Crystal  Space group  Case  Theory  Remark  Result  experiment
rhombohedral Mn<sub>2</sub>Cr<sub>3</sub>GaS<sub>8</sub>  R-3m, No. 166  -  HSE12s  -  theoretical max. energy gap near E<sub>F</sub> 1.775 eV; theoretical energy of the lowest unoccupied state relative to the highest occupied state 1.775 eV; largest atomic spin magnetic moment 4.475 μB  -
ZnBe<sub>2</sub>BaB<sub>2</sub>O<sub>6</sub>F<sub>2</sub>  No. 147  N dopant on an O site, 16.7% N  GW (G0W0@r2SCAN)  -  theoretical max. energy gap near E<sub>F</sub> 3.750 eV; theoretical energy of the lowest unoccupied state relative to the highest occupied state 3.750 eV  -
Ca<sub>2</sub>MnBr<sub>6</sub>  -  neutral point defect Mn<sub>Ca</sub> in a sheet, 27 atoms/cell  DFT-HSE06  -  theoretical max. energy gap near E<sub>F</sub> 4.752 eV; theoretical energy of the lowest unoccupied state relative to the highest occupied state 4.752 eV; total magnetization of the cell 20 μB; largest atomic spin magnetic moment 4.691 μB  -
monoclinic InAlPSb  Cm, No. 8  -  r2SCAN0  -  theoretical max. energy gap near E<sub>F</sub> 1.517 eV; theoretical energy of the lowest unoccupied state relative to the highest occupied state 1.517 eV  -
h-yttrium indium oxide  -  point defect Sb<sub>In</sub>, 1 of 6 replaced  DFT-HSE06  -  theoretical max. energy gap near E<sub>F</sub> 2.178 eV; theoretical energy of the lowest unoccupied state relative to the highest occupied state 2.178 eV  undoped YInO3 (P63cm): band gap = 3.8 eV (powder, diffuse reflectance edge)
orthorhombic GaAl<sub>5</sub>PAs<sub>5</sub>  Pmm2, No. 25  point defect Sb<sub>P</sub>, 1 of 4 replaced  r2SCAN0  -  theoretical max. energy gap near E<sub>F</sub> 2.825 eV; theoretical energy of the lowest unoccupied state relative to the highest occupied state 2.825 eV  -
rhombohedral MgRhF<sub>6</sub>  R-3, No. 148  point defect Bi<sub>Rh</sub>, 1 of 4 replaced  DFT-HSE06  -  theoretical max. energy gap near E<sub>F</sub> 1.851 eV; largest atomic spin magnetic moment 0.788 μB  -
InGaAl2P4  I-42m  aluminum-site zinc, 1 out of 16  DFT-PBEsol  -  theoretical max. energy gap near E<sub>F</sub> 1.492 eV; theoretical energy of the lowest unoccupied state relative to the highest occupied state 0.000 eV  -
ordered In<sub>0.25</sub>Ga<sub>0.25</sub>Al<sub>0.5</sub>N  C2/m  -  evGW0@r2SCAN  -  theoretical max. energy gap near E<sub>F</sub> 3.425 eV; theoretical energy of the lowest unoccupied state relative to the highest occupied state 3.425 eV  -
triclinic Cd<sub>2</sub>Hg<sub>3</sub>Zn<sub>2</sub>Te<sub>7</sub>  P1, No. 1  point defect Al<sub>Hg</sub> (site 3 of 3), 1 of 6 replaced  DFT-HSE06  -  theoretical max. energy gap near E<sub>F</sub> 0.865 eV; theoretical energy of the lowest unoccupied state relative to the highest occupied state 0.000 eV  -
tetragonal RbScO<sub>2</sub>  I-42d, No. 122  point defect Y<sub>Sc</sub>, 1 of 8 replaced  DFT-HSE06  -  theoretical max. energy gap near E<sub>F</sub> 4.942 eV; theoretical energy of the lowest unoccupied state relative to the highest occupied state 4.942 eV  -
LaTlSeTe  R3m  -  r2SCAN+SOC  -  theoretical max. energy gap near E<sub>F</sub> 1.598 eV; theoretical energy of the lowest unoccupied state relative to the highest occupied state 1.598 eV  -
tetragonal BaSr<sub>5</sub>TiO<sub>8</sub>  P4/mmm, No. 123  middle dopant pair  DFT-HSE06  -  theoretical max. energy gap near E<sub>F</sub> 4.105 eV; theoretical energy of the lowest unoccupied state relative to the highest occupied state 4.105 eV; pair interaction energy E<sub>int</sub> (negative values indicate attraction) -0.006 eV  -
ZnTa2O6  P42/mnm  Ge substituting for O (site 1 of 2), 1 in 24  r2SCAN+D3(BJ)  -  theoretical max. energy gap near E<sub>F</sub> 1.633 eV; theoretical energy of the lowest unoccupied state relative to the highest occupied state 0.785 eV  undoped ZnTa2O6 (Pbcn): band gap = 4.36 eV
rhombohedral ScCrS<sub>3</sub>  R-3, No. 148  point defect Lu<sub>Sc</sub>, 1 of 6 replaced  DFT-HSE06  -  theoretical max. energy gap near E<sub>F</sub> 1.777 eV; theoretical energy of the lowest unoccupied state relative to the highest occupied state 1.777 eV; total magnetization of the cell 18 μB; largest atomic spin magnetic moment 3.037 μB  -
orthorhombic RbO<sub>4</sub>Br  Pnma, No. 62  neutral point defect V<sub>O</sub> (site 1 of 3), 48 atoms/cell  vdW-DF-C09  -  theoretical max. energy gap near E<sub>F</sub> 3.378 eV; theoretical energy of the lowest unoccupied state relative to the highest occupied state 3.378 eV  -
cinnabar-type mercuric selenide  P3<sub>2</sub>21, No. 154  point defect Cl<sub>Se</sub>, 1 of 12 replaced  DFT-r2SCAN  -  theoretical max. energy gap near E<sub>F</sub> 0.648 eV; theoretical energy of the lowest unoccupied state relative to the highest occupied state 0.000 eV  undoped HgSe (F-43m): band gap = 0.0 eV (zero-gap material)
cubic Sr<sub>2</sub>ZrGeO<sub>6</sub>  Fm-3m, No. 225  -  DFT-HSE06  -  theoretical max. energy gap near E<sub>F</sub> 5.971 eV; theoretical energy of the lowest unoccupied state relative to the highest occupied state 5.971 eV  -
rhombohedral Cd<sub>5</sub>Zn<sub>2</sub>Se<sub>7</sub>  R3m, No. 160  point defect Ag<sub>Cd</sub> (site 3 of 5), 6.67% Ag-doped  MS0  -  theoretical max. energy gap near E<sub>F</sub> 0.841 eV; theoretical energy of the lowest unoccupied state relative to the highest occupied state 0.000 eV  -
ordered WS<sub>1.4</sub>Se<sub>0.6</sub>  -  point defect Te<sub>S</sub> (site 3 of 7) in a sheet, 1 of 14 replaced  DFT-HSE06  -  theoretical max. energy gap near E<sub>F</sub> 2.286 eV; theoretical energy of the lowest unoccupied state relative to the highest occupied state 2.286 eV  -
trigonal Mo<sub>4</sub>SSe<sub>5</sub>Te<sub>2</sub>  P3m1, No. 156  neutral point defect V<sub>Te</sub> (site 2 of 2), 36 atoms/cell  rev-vdW-DF2  -  theoretical max. energy gap near E<sub>F</sub> 0.219 eV; theoretical energy of the lowest unoccupied state relative to the highest occupied state 0.000 eV  -
In6Ga2P3As5  P1  -  r2SCAN+D4  -  theoretical max. energy gap near E<sub>F</sub> 0.440 eV; theoretical energy of the lowest unoccupied state relative to the highest occupied state 0.440 eV  -
wurtzite InN  P63mc  Li substituting for In, 1 in 18  HISS  doubtful: the k-points may have missed a band edge, or a crossing of bands  theoretical max. energy gap near E<sub>F</sub> 0.389 eV; theoretical energy of the lowest unoccupied state relative to the highest occupied state 0.294 eV  undoped InN (P63mc): band gap = 0.7 eV (approximate)
orthorhombic Ba<sub>2</sub>WO<sub>5</sub>  Pnma, No. 62  point defect Sn<sub>W</sub>, 1 of 4 replaced  DFT-PBEsol  -  theoretical max. energy gap near E<sub>F</sub> 2.441 eV; theoretical energy of the lowest unoccupied state relative to the highest occupied state 0.000 eV  undoped Ba2WO5 (Pnma): band gap = 3.9 eV (powder, UV-vis diffuse reflectance)
monoclinic ordered CdS<sub>0.75</sub>Se<sub>0.25</sub>  C2/m, No. 12  -  MS1  -  theoretical max. energy gap near E<sub>F</sub> 0.209 eV; theoretical energy of the lowest unoccupied state relative to the highest occupied state 0.209 eV  -
In3GaAl2Sb6  P2  -  DFT-PBEsol  -  theoretical max. energy gap near E<sub>F</sub> 0.202 eV; theoretical energy of the lowest unoccupied state relative to the highest occupied state 0.202 eV  -
ramsdellite-type titania  -  point defect Pt<sub>Ti</sub>, 1 of 8 replaced  AM05  -  theoretical max. energy gap near E<sub>F</sub> 1.818 eV; theoretical energy of the lowest unoccupied state relative to the highest occupied state 1.818 eV  undoped TiO2 (I41/amd): band gap = 3.4 eV
Cs2Sb  Pnma  neutral Sb vacancy (11-fold site), 48-atom cell  revPBE0  doubtful  theoretical max. energy gap near E<sub>F</sub> 0.809 eV; theoretical energy of the lowest unoccupied state relative to the highest occupied state 0.809 eV  -
orthorhombic RbH<sub>2</sub>OF  Pnma, No. 62  point defect Cl<sub>F</sub>, 1 of 8 replaced  DD-RSH-CAM  -  theoretical max. energy gap near E<sub>F</sub> 10.17 eV; theoretical energy of the lowest unoccupied state relative to the highest occupied state 10.17 eV  -
triclinic ScSeS  P-1, No. 2  -  DFT-r2SCAN  -  theoretical max. energy gap near E<sub>F</sub> 1.341 eV; theoretical energy of the lowest unoccupied state relative to the highest occupied state 1.341 eV  -
Sr2GeO4  I4/mmm  neutral Sr vacancy, 35-atom cell  DFT-HSE06  -  theoretical max. energy gap near E<sub>F</sub> 3.951 eV; theoretical energy of the lowest unoccupied state relative to the highest occupied state 0.053 eV; total magnetization of the cell 2 μB; largest atomic spin magnetic moment 0.342 μB  -
HfSnS4  P-3m1  neutral Hf vacancy, 36-atom cell  DD-RSH-CAM  -  theoretical max. energy gap near E<sub>F</sub> 1.869 eV; theoretical energy of the lowest unoccupied state relative to the highest occupied state 1.869 eV  -